First-principles data

[DFT-r2SCAN] MgCd4S3Te2 (R3m): volume = 28.8 Å³ per atom
[DFT-PBEsol] NiPtOCl2 (C2/c): volume = 18.0 Å³ per atom
[DFT-r2SCAN] Sr₂MgPd₄Sb₃ (#115), +3.6% biaxial strain in the (100) plane: volume = 23.8 Å³ per atom
[r2SCAN+D3(BJ)] C₂₂H₁₂S₂ (#4): volume = 10.3 Å³ per atom [measured: volume = 10.66 Å³/atom (293 K, diffraction)]
[PET-MAD-S 1.6 (machine-learned potential)] Au5Cd4 (I4/mmm): volume = 18.8 Å³ per atom
[DFT-r2SCAN] Ag₂IrBr₆ (#225): volume = 27.0 Å³ per atom
[DFT-r2SCAN] PtPd₃Ga₄ (#146): volume = 14.8 Å³ per atom
[r2SCAN+rVV10] MgSb2O6 (P-31m): volume = 11.5 Å³ per atom [measured: MgSb2O6 (P42/mnm): volume = 10.97 Å³/atom (diffraction)]